Computed values

Calculations on ScNbO4 (P-4m2) with GW (G0W0 from PBE) yield a theoretical VBM–CBM gap of 2.92 eV. When ScNbO4 (monoclinic wolframite-type, P2/c) is measured, the band gap is 4.8 eV (powder, UV-vis diffuse reflectance).
Calculations on ordered Zr0.75Ti0.25O2 (Amm2) with DFT (r2SCAN) (remark: doubtful) yield an electron band mass of 2.48 m0.
With rigid-ion Morse (force field), we obtain for BaSrZr2O6 (P4/mmm) (-1.6% (110) biaxial strain) a strain energy of 8.302 meV per atom and an average in-plane stress (tensile positive) of -5.866 GPa.
With DFT (r2SCAN), we obtain for NiPd (P4/nmm) a D(E) averaged from about 0.2 eV below to about 0.2 eV above EF of 0.868 states/eV per atom, a ⟨vF⟩ of 3.738 10⁵ m/s, a DOS spin polarization near EF of -60.39 % and a maximum local spin moment of 0.847 μ_B.
With DFT (PBEsol), we obtain for ScCu2InO4 (C2/m) (uniaxial strain ∥ [001]: +2%) (remark: doubtful) an ε(0) of 11.5.
With DFT (LDA), we obtain for Pd3Al (Pm-3m) a formation energy of -0.64 eV per atom.
Calculations on Hg8S7Se (P3m1) with MACE-MPA-0 (machine-learned potential) yield a formation energy of -0.14 eV per atom.
Calculations on ordered ZnSe0.4Te0.6 (R3m) with DFT (r2SCAN) yield a formation energy of -0.65 eV per atom.